Formula; Space group; System; measured; Functional; Remark; Result
Mg3TaO4; Cmmm; -; -; WC; -; density of states within about 0.4 eV of the Fermi level 0.308 states/eV per atom
Au6Pt5; Immm; -; -; AM05; -; density of states within about 0.4 eV of the Fermi level 0.799 states/eV per atom
WMo4Si3; I4/mcm; -; -; PBEsol; -; density of states within about 0.4 eV of the Fermi level 0.660 states/eV per atom
LaCo12; I4/mmm; -; -; PBEsol; -; "density of states within about 0.4 eV of the Fermi level 1.242 states/eV per atom; spin polarisation near the Fermi level -65.55 %; largest spin moment on one atom 1.664 μB"
CaIrCoSi2; F222; atomic ordering with I-4m2 symmetry; -; optPBE-vdW; -; density of states within about 0.4 eV of the Fermi level 0.400 states/eV per atom
MnFe8Pd2Ni; Pmm2; +2.4% strain along [001], no Poisson relaxation; -; PBEsol; doubtful; "density of states within about 0.4 eV of the Fermi level 1.109 states/eV per atom; spin polarisation near the Fermi level -26.38 %; largest spin moment on one atom 2.721 μB; energy relative to the unstrained cell 4.852 meV/atom; uniaxial stress, positive in tension 5.226 GPa"
YInRu2O7; Imma; -; -; v2-sregTM; not the ground state; "density of states within about 0.4 eV of the Fermi level 0.328 states/eV per atom; spin polarisation near the Fermi level -71.61 %; largest spin moment on one atom 1.542 μB"
Mn4Co8Pb3Si; R-3m; -; -; PBEsol; -; "density of states within about 0.4 eV of the Fermi level 0.488 states/eV per atom; spin polarisation near the Fermi level 36.42 %; largest spin moment on one atom 3.251 μB"
NiAuCuIn; P42/mmc; -; -; HSE06; -; density of states within about 0.4 eV of the Fermi level 0.302 states/eV per atom
AgNi3Cu2; P-3m1; using the CoNi3Cu2 cell parameters; -; r2SCAN; -; "density of states within about 0.4 eV of the Fermi level 0.833 states/eV per atom; spin polarisation near the Fermi level -52.26 %; shear modulus (Hill average) 87.56 GPa; Young's modulus (Hill average) 236.7 GPa; elastic constant C11 438.6 GPa; elastic constant C12 203.6 GPa"
AsS2; P42nm; -; -; optB88-vdW; -; density of states within about 0.4 eV of the Fermi level 0.235 states/eV per atom
C10H4P2S2; P21/c; -; -; HSE06+D3(BJ); doubtful: the k-mesh, or the interpolation on it, may be too coarse; density of states within about 0.4 eV of the Fermi level 0.093 states/eV per atom
Fe5Ge2; Ibam; -; -; HSE06; -; "density of states within about 0.4 eV of the Fermi level 0.362 states/eV per atom; spin polarisation near the Fermi level -33.34 %; largest spin moment on one atom 2.927 μB"
TaW4S9Te; R3m; -; -; r2SCAN+D3(BJ); -; density of states within about 0.4 eV of the Fermi level 0.153 states/eV per atom
Pt5Ru2Al7; Cmmm; -; -; BEEF-vdW; -; density of states within about 0.4 eV of the Fermi level 0.397 states/eV per atom
TaPtTe5; Cmcm; under biaxial strain of +3% in the (010) plane, other dimensions fixed; -; LDA; -; density of states within about 0.4 eV of the Fermi level 0.344 states/eV per atom
Mn3Co2Ni7; Pmmm; under 4 GPa; -; PBEsol; -; "density of states within about 0.4 eV of the Fermi level 1.289 states/eV per atom; spin polarisation near the Fermi level 22.50 %; largest spin moment on one atom 2.742 μB"
Ta2WFe; P4/mmm; AFM stacking of FM (100) layers; -; r2SCAN; -; "density of states within about 0.4 eV of the Fermi level 0.740 states/eV per atom; largest spin moment on one atom 1.345 μB"
Ag8Al2P; C2/m; -; -; MS1; -; density of states within about 0.4 eV of the Fermi level 0.305 states/eV per atom
CrPt3; I4/mmm; FM configuration; CrPt3 (Pm-3m): ordered moment = 2.22 μB (for Cr, 300 K, ordered alloy); LDA; -; "density of states within about 0.4 eV of the Fermi level 1.132 states/eV per atom; spin polarisation near the Fermi level 38.08 %; largest spin moment on one atom 1.890 μB"
Ti7Rh6; R-3m; -; -; PBEsol; -; density of states within about 0.4 eV of the Fermi level 1.044 states/eV per atom
rock-salt CdO; -; -; -; LDA (VWN); -; density of states within about 0.4 eV of the Fermi level 0.310 states/eV per atom
BaCaZn2Sn2; Imm2; under 1 GPa; -; optPBE-vdW; -; density of states within about 0.4 eV of the Fermi level 0.316 states/eV per atom
Au7In2Ga2; C2/m; under 15 GPa; -; LDA; -; density of states within about 0.4 eV of the Fermi level 0.272 states/eV per atom
Ba4MgZn3Ge4; Imm2; -; -; HSE06; -; density of states within about 0.4 eV of the Fermi level 0.169 states/eV per atom
ScCo2Sn; Pm-3m; -; ScCo2Sn (Fm-3m): ordered moment = 0.55 μB (for Co, magnetization at 5 K); HSE12s; -; "density of states within about 0.4 eV of the Fermi level 0.418 states/eV per atom; spin polarisation near the Fermi level -30.49 %; largest spin moment on one atom 1.713 μB"
W3MoGe2Si6; Pm; +3% uniaxial strain along [010]; -; PBEsol; -; "density of states within about 0.4 eV of the Fermi level 0.161 states/eV per atom; energy relative to the unstrained cell 15.77 meV/atom; uniaxial stress, positive in tension 12.06 GPa"
NbCr2MnO8; Cm; -; -; r2SCAN; -; "density of states within about 0.4 eV of the Fermi level 0.173 states/eV per atom; spin polarisation near the Fermi level 99.99 %; largest spin moment on one atom 2.750 μB"
Ni2GeSe4; Fd-3m; -; -; WC; -; density of states within about 0.4 eV of the Fermi level 0.637 states/eV per atom
Ti6TeS; Amm2; 0% unlike-species pairs, Amm2 ordering; -; HISS+SOC; -; density of states within about 0.4 eV of the Fermi level 0.461 states/eV per atom
Ga3PAs2; C2/m; 50% unlike-species pairs, C2/m ordering; -; HSE06; -; density of states within about 0.4 eV of the Fermi level 0.378 states/eV per atom
MnSnGe; I4mm; AFM ↑↑↓↓; -; r2SCAN; -; "density of states within about 0.4 eV of the Fermi level 0.550 states/eV per atom; largest spin moment on one atom 3.097 μB"